{"formula": "Mg2GeSe4", "sg": "No. 62", "xc": "DFT-PBEsol", "volume per atom [A^3/atom]": 23.6}
{"formula": "In2Li2SiS6", "sg": "No. 9", "experiment": "a = 12.074, b = 7.022, c = 12.08 Å (single crystal, 296 K, single-crystal diffraction, on the paper's own axes)", "xc": "vdW-DF3-opt2", "lattice parameter a [Å]": 12.091, "b-axis length [Å]": 6.974, "c [Å]": 12.083, "β [deg]": 110.40}
{"formula": "Mn3B4", "sg": "No. 71", "experiment": "ordered moment = 0.44 μB (powder, for Mn, Mn at 4(g) site, neutron diffraction)", "xc": "PBE0", "spin magnetic moment of Mn [μ_B]": 3.51}
{"formula": "CaTa2O6", "sg": "Pnma", "experiment": "CaTa2O6 (phase not stated): static permittivity = 21.2 (ceramic, microwave frequency)", "xc": "PBE+D3", "static relative permittivity": 41.7}
{"formula": "hcp Hf", "sg": "P63/mmc", "experiment": "C33 = 196.9 GPa (hcp, single crystal, 298 K, contains 4.1 mass% Zr), C44 = 55.7 GPa, C66 = 55.1 GPa (hcp, single crystal, 173 K, contains 4.1 mass% Zr)", "xc": "DFT-r2SCAN", "elastic stiffness constant C33 [GPa]": 204, "elastic stiffness constant C44 [GPa]": 61.0, "elastic stiffness constant C66 [GPa]": 60.0}
{"formula": "In2Na2SiS6", "sg": "No. 9", "xc": "optB86b-vdW", "lattice parameter a [Å]": 12.051, "b-axis length [Å]": 7.782, "c [Å]": 12.251, "β [deg]": 108.53}
{"formula": "Zn2MoO7Se", "sg": "No. 4", "xc": "HSE06+D3", "remark": "D3 may have made this false", "computed minimum direct energy gap [eV]": 5.43}
{"formula": "tetragonal PbTiO3", "sg": "P4mm", "experiment": "volume = 12.63 Å³/atom (diffraction)", "xc": "LAK", "volume per atom [A^3/atom]": 14.1}
{"formula": "tetragonal Na3PS4", "experiment": "a = 6.956, c = 7.088 Å (tetragonal, powder XRD)", "xc": "rev-vdW-DF2", "lattice parameter a [Å]": 6.918, "c [Å]": 7.051}
{"formula": "sulvanite (VCu3S4)", "experiment": "a = 5.37 Å", "xc": "r2SCAN0", "lattice parameter a [Å]": 5.421}
{"formula": "Ca2AlNbO6", "sg": "P21/c", "xc": "revPBE+D3", "remark": "of the electrons alone, at long wavelengths", "n": 2.14, "birefringence Δn": 0.0187}
{"formula": "InAlP2", "sg": "I-42d", "case": "on the r2SCAN structure", "experiment": "Al0.5In0.5P (alloy, F-43m): smallest direct gap = 2.69 eV (film, 5 K)", "xc": "DD-RSH-CAM with spin-orbit coupling", "computed band-gap energy [eV]": 2.45}
{"formula": "La2MgTiO6", "sg": "P21/c", "case": "on the r2SCAN structure", "xc": "HISS", "computed minimum direct energy gap [eV]": 5.73}
{"formula": "Cr2MgO4", "sg": "No. 227", "experiment": "Cr2MgO4 (Fd-3m): band gap = 2.98 eV (nanostructure)", "xc": "B3LYP", "computed minimum direct energy gap [eV]": 4.86}
{"formula": "half-Heusler SnIrMn", "xc": "optB88-vdW", "formation energy per atom [eV/atom]": -0.12}
{"formula": "LiGaSe2", "sg": "Pna21", "experiment": "volume = 22.98 Å³/atom (diffraction)", "xc": "revPBE+D3", "volume per atom [A^3/atom]": 22.4}
{"formula": "Ta2AlC MAX phase", "sg": "P63/mmc", "xc": "revPBE+D3", "volume per atom [A^3/atom]": 13.9}
{"formula": "ScSmO3", "sg": "No. 62", "experiment": "ScSmO3 (Pnma): band gap = 5.55 eV (film, ellipsometry)", "xc": "SCAN", "remark": "4f levels left out", "computed minimum direct energy gap [eV]": 5.01}
{"formula": "Li2WO6Te", "sg": "No. 14", "experiment": "volume = 12.21 Å³/atom (293 K, diffraction)", "xc": "DFT-PBEsol", "volume per atom [A^3/atom]": 12.0}
{"formula": "B1 LaS", "xc": "PBE+D3", "remark": "without LO-TO splitting", "ω_max(Γ) [cm^-1]": 267}
{"formula": "Ga2BaSi2O8", "sg": "No. 15", "xc": "r2SCAN0", "lattice parameter a [Å]": 13.438, "b-axis length [Å]": 13.194, "c [Å]": 8.716, "β [deg]": 100.84}
{"formula": "L21 MnRu2Ge", "experiment": "ordered moment = 3.8 μB (for Mn, neutron diffraction)", "xc": "rev-vdW-DF2", "spin magnetic moment of Mn [μ_B]": 2.98}
{"formula": "GaZr2", "sg": "No. 140", "experiment": "formation enthalpy = -160.2 kJ/mol (powder, high-temperature direct synthesis calorimetry)", "xc": "revTPSS", "formation energy per atom [eV/atom]": -0.55}
{"formula": "W2BiSmO9", "sg": "No. 62", "xc": "PBE0", "remark": "4f levels left out", "computed minimum direct energy gap [eV]": 5.22}
{"formula": "defect chalcopyrite ZnGa2Se4", "sg": "I-4", "xc": "r2SCANh", "formation energy per atom [eV/atom]": -0.81}
{"formula": "V4KO10", "sg": "No. 63", "experiment": "volume = 13.26 Å³/atom (diffraction)", "xc": "revTPSS", "volume per atom [A^3/atom]": 13.5}
{"formula": "CsCl-type AuY", "xc": "r2SCAN+D3", "formation energy per atom [eV/atom]": -0.92}
{"formula": "SnP2S6", "sg": "No. 146", "xc": "DFT-HSE06", "computed minimum direct energy gap [eV]": 2.52}
{"formula": "PbCl2-type BaI2", "experiment": "formation enthalpy = -605 kJ/mol (298 K)", "xc": "HSEsol", "formation energy per atom [eV/atom]": -2.04}
{"formula": "orthorhombic ZnGeN2", "sg": "No. 33", "case": "geometry: r2SCAN", "experiment": "band gap = 3.2 eV (powder, diffuse reflectance at room temperature)", "xc": "B3LYP", "computed minimum direct energy gap [eV]": 3.64}
{"formula": "EuPO4", "sg": "No. 14", "xc": "B3LYP", "computed band-gap energy [eV]": 2.76}
{"formula": "cryolite (AlNa3F6)", "xc": "r2SCANh", "computed minimum direct energy gap [eV]": 9.17}